anatase HfO$_{2}$; optB88-vdW; atomic volume 14 Å3/atom; vs experiment: HfO2 (P21/c): volume = 11.53 Å³/atom (diffraction)